We ran r²SCAN+rVV10 on Ta2NiS4 [P-3m1, trigonal] (remark: doubtful) and found that its volume is 17 Å³ per atom.
We ran DFT-r2SCAN on Pt3In2Sb [Cmcm] and found that its volume is 20 Å³ per atom.
When In2SeS4 [C2/m, monoclinic] is calculated with rev-vdW-DF2, the volume is 25 Å³ per atom.
When ordered Ba0.5Sr0.5O [P4/mmm, tetragonal] is calculated with DFT (LDA), the volume is 18 Å³ per atom.
We ran DFT-PBEsol on Zr3US4Se4 [Pm, monoclinic] and found that its volume is 19 Å³ per atom.
We ran DFT-PBEsol on Ba2PtPd [P2_1/m, monoclinic] and found that its volume is 29 Å³ per atom.
When MgHfIr2 [P4/mmm, tetragonal] is calculated with DFT-r2SCAN, the volume is 16 Å³ per atom.
We ran PET-OMat-S (machine-learned potential) on ZnGa4Al5 [P2/m, monoclinic] and found that its volume is 17 Å³ per atom.
When Sr2GeN2 [Cmce] is calculated with DFT-r2SCAN, the volume is 19 Å³ per atom. Experimentally, Sr2GeN2 (P42/mbc) has a volume of 18.74 Å³/atom (diffraction).
When ScTiAg4 [P4/mmm, tetragonal] is calculated with SevenNet-l3i5 (machine-learned potential), the volume is 18 Å³ per atom.
We ran DFT-r2SCAN on In3Se2S2 [C2/m] and found that its volume is 24 Å³ per atom.
We ran SevenNet-l3i5+D3(BJ) (machine-learned potential) on CaBiO2Cl [P2_1/m, monoclinic] and found that its volume is 20 Å³ per atom.
When pyrite-type zinc diselenide is calculated with DFT (LDA), the volume is 20 Å³ per atom.
We ran HSEsol on ordered MoAs0.25P0.75 [Pm, monoclinic] and found that its volume is 14 Å³ per atom.
When L12 CrPt3 [Pm-3m] is calculated with SevenNet-0 (machine-learned potential), the volume is 15 Å³ per atom. As measured, it has a volume of 14.52 Å³/atom (diffraction).
We ran DFT-HSE06 on CaSnSe2 [P4/mmm, tetragonal] and found that its volume is 27 Å³ per atom.